Ti₃RhZn₂ (P4mm) / DFT (r2SCAN) / volume: 15.2 Å³/atom
fluorite-type PtGa2 (Fm-3m) / N12 / volume: 17.3 Å³/atom [measured: volume = 17.21 Å³/atom (diffraction)]
Ag2Cu7 (I4/mmm) / MEAM (force field) (remark: doubtful: it relaxed to a cell whose proportions differ from the given one's by over 8%) / volume: 12.9 Å³/atom
LiCdI₃ (C2/m) / HSE06+D3 / volume: 38.0 Å³/atom
CsRbH₂BrCl₃ (C2) / DFT-PBEsol / volume: 28.8 Å³/atom
Ir₅Ni (P4/mmm) / DFT-PBEsol / volume: 13.5 Å³/atom
ordered Zn₀.₅Cd₀.₂₅Hg₀.₂₅As₂ (C222) / SOGGA / volume: 22.4 Å³/atom
ordered Ba₁.₅Sr₀.₅MgSi₂O₇ (Cm) / SevenNet-0 (machine-learned potential) / volume: 15.4 Å³/atom